Computed values

compound  symmetry  case  functional  remark  result  experimental value
Pd₉AgBi₂  P4/mmm, No. 123  neutral Oᵢ, 24-atom supercell, referenced to the pure elements  r2SCAN+rVV10  doubtful: it includes the strain energy of another functional's geometry  defect formation energy 0.65 eV  -
AgNCO  Cmcm  Cl substituting for O, 8.33% Cl  r2SCAN+D3(BJ)  doubtful: the moment doesn't fit the electron count, so bands are partly filled on this k-mesh  theoretical widest gap near the Fermi level 2.221 eV; theoretical gap between filled and empty levels 0.000 eV  undoped AgNCO (Cmcm): optical gap = 4.0 eV (optical)
Sc₄CP₂  Pbam, No. 55  -  PBEsol  without LO-TO splitting  top optical phonon 587 cm⁻¹  -
H₂V₂O₅  C2/m, No. 12  -  HSE06  -  net moment 0.22 μB per atom  -